Computed values

Task: estimate the AM05 result for ordered Hf₀.₂₅Ti₀.₇₅O₂ (space group Immm, No. 71).
Answer: mean atomic volume 10.9 Å³/atom

Task: estimate the SevenNet-l3i5 (machine-learned potential) result for LuGaAl₂O₆ (space group R3, No. 146).
Answer: mean atomic volume 10.2 Å³/atom

Task: estimate the GFN1-xTB (tight binding) result for TaSi₃C₄ (space group Pm, No. 6) (at p = 3 GPa).
Answer: mean atomic volume 11.9 Å³/atom

Task: estimate the DFT-r2SCAN result for Pb3Zn2SeTe4 (space group C2/m) (+1.6% uniaxial strain along [100]).
Answer: mean atomic volume 32.6 Å³/atom

Experiment gives SnO (P4/nmm) a volume of 17.48 Å³/atom (diffraction).
Q: What does rev-vdW-DF2 give for stannous oxide (SnO) (space group Pnma, No. 62)?
A: The mean atomic volume is 19.2 Å³/atom.

Q: What does MACE-MPA-0+D3(BJ) (machine-learned potential) give for ordered Sn₀.₅₆₂₅Si₀.₄₃₇₅ (space group Cm, No. 8) (under biaxial strain of +3.6% in the (001) plane)?
A: The mean atomic volume is 28.1 Å³/atom.

Task: estimate the DFT-PBEsol result for Mg₃Hf₂O₇ (space group Cmc2₁, No. 36).
Answer: mean atomic volume 11.2 Å³/atom

Q: What does MACE-MPA-0 (machine-learned potential) give for ordered In₀.₈Al₀.₂As (space group I4̄m2, No. 119) (uniaxially strained by -1.6% along [100])?
A: The mean atomic volume is 28.1 Å³/atom.

As measured, ErS (Fm-3m) has a volume of 20.15 Å³/atom (diffraction).
Q: What does DFT-PBE give for ErS (space group F-43m)?
A: The mean atomic volume is 30.1 Å³/atom.

In experiments on Cu (Fm-3m), the volume is 11.81 Å³/atom (diffraction).
Q: What does GFN1-xTB (tight binding) give for copper (Cu)?
A: The mean atomic volume is 14.0 Å³/atom.

Q: What does DFT-PBE give for ordered CaHf₀.₅Zr₀.₅S₃ (space group R3, No. 146)?
A: The mean atomic volume is 23.9 Å³/atom.

Task: estimate the DFT-r2SCAN result for Ti₃Ta₃Al₂C₄ (space group P3m1, No. 156).
Answer: mean atomic volume 13.0 Å³/atom